DFT results

Task: estimate the SevenNet-0 (machine-learned potential) result for Ba3LaO4 (No. 12) (-3% equibiaxial strain in (001)).
Answer: energy relative to the unstrained cell 12.54 meV/atom and mean in-plane stress, positive in tension -3.159 GPa

Task: estimate the DFT (LDA) result for CsKNaP (No. 164) (remark: doubtful: it relaxed to a cell whose proportions differ from the given one's by over 8%).
Answer: mean electron mass 0.16 m_e

Q: What does DFT (LDA) give for GaAl3N3P (No. 8) (-1.5% equibiaxial strain in (010))?
A: The volume is 12.3 Å³/atom.

Task: estimate the r²SCAN+SOC result for ScTaN2 (P63/mmc).
Answer: calculated band gap 0.00 eV

Q: What does GW (G0W0@HSE06) give for Ga3AlAs2Sb2 (No. 25)?
A: The calculated band gap is 1.03 eV.

Experiment gives unstrained CdS (greenockite, P63mc) a band gap of 2.4 eV.
Q: What does DFT-HSE06 give for wurtzite cadmium monosulfide (No. 186) (uniaxial strain ∥ [0001]: +1%)?
A: The calculated smallest direct gap is 1.958 eV.

Q: What does DFT-PBEsol give for Li4SSe (R-3m)?
A: The lowest optical phonon at the zone centre (negative if imaginary) is 111.3 cm⁻¹, the mean electronic relative permittivity is 4.207, the long-wavelength refractive index (mean over directions) is 2.051 and the birefringence (extraordinary less ordinary index) is -0.005.

Task: estimate the DFT-HSE06 result for Sb3GaN2As2 (No. 35).
Answer: calculated band gap 0.00 eV

Q: What does DFT-r2SCAN give for SrAl2SiSn (No. 156)?
A: The resistivity times mean free path, ρλ (along c) is 146.1 10⁻¹⁶ Ω m².

Task: estimate the DFT-r2SCAN result for Cu2SiS3 (Cmc21) (remark: without LO-TO splitting).
Answer: top optical phonon 553 cm-1

Task: estimate the PET-OMat-S+D3(BJ) (machine-learned potential) result for AgZn2GaSe4 (No. 121) (uniaxial strain ∥ [110]: +1.2%).
Answer: energy relative to the unstrained cell 0.643 meV/atom and uniaxial stress, positive in tension 0.744 GPa

Q: What does DFT-HSE06 give for Sr4P3N (No. 8)?
A: The calculated band gap is 0.00 eV.

Q: What does SG4 give for Rb2SiSe3 (P-1)?
A: The calculated band gap is 2.04 eV.

Task: estimate the DFT-r2SCAN result for YGaAl2N4 (No. 25).
Answer: calculated band gap 2.28 eV

Task: estimate the DFT-HSE06 result for CoPt3O6 (Cmmm) (at 2 GPa) (remark: not the ground state).
Answer: net moment 0.30 μB/atom

Experiment gives FeCo2Ga (Fm-3m) a volume of 11.80 Å³/atom (diffraction).
Task: estimate the TPSS result for FeCo2Ga (Fm-3m).
Answer: volume 11.3 Å³/atom